DFT results

When orthorhombic N1 Na1 O2 (#44) is calculated with LDA, the volume is 12.1 Å³/atom. Experiment gives it a volume of 13.92 Å³/atom (diffraction).

When KOs2O6 (Fd-3m) is calculated with vdW-DF3-opt2, the volume is 14.4 Å³/atom. Measurements on it find a volume of 14.25 Å³/atom (diffraction).

We ran HSE06 on hexagonal Laves phase ScFe2 (#194) and found that its volume is 15.8 Å³/atom. When ScFe2 (Fd-3m) is measured, the volume is 14.53 Å³/atom (diffraction).

When monoclinic K2 O5 Si2 (#9) is calculated with r²SCAN0, the volume is 15.2 Å³/atom. In experiments on it, the volume is 15.15 Å³/atom (150 K, diffraction).

We ran r²SCAN-L on rhombohedral Ag1 As1 Se2 (#166) and found that its volume is 21.8 Å³/atom. When it is measured, the volume is 22.54 Å³/atom (diffraction).

When CdI2-type MgI2 is calculated with LDA, the volume is 32.1 Å³/atom. In experiments on it, the volume is 34.18 Å³/atom (150 K, diffraction).

We ran RPBE on tetragonal Au1 I1 (#138) (remark: it relaxed far from the starting structure) and found that its volume is 57.8 Å³/atom. Experiment gives it a volume of 32.48 Å³/atom (diffraction).

We ran PBEsol on spinel HgCr2S4 and found that its volume is 18.8 Å³/atom.